First-principles data

crystal, symmetry, system, functional, remark, result, experimental value
rhombohedral MoSTe, R3m, -, GW (G0W0@PBE), -, theoretical band gap 0.58 eV, -
SnSiO4, Cc, -, rigid-ion Morse (force field), doubtful: it relaxed to a cell whose proportions differ from the given one's by over 8%; without LO-TO splitting, top optical phonon 997 cm-1, -
β-GaSe, P63/mmc, at 0.5 GPa, HSE06@PBE, -, theoretical band gap 1.60 eV, GaSe (P63/mmc) at ambient pressure: band gap 2.0 eV
tetragonal TaTiSr2O6, P4/mmm, -, PW91, -, density of states within about 0.2 eV of the Fermi level 0.202 states/eV per atom, -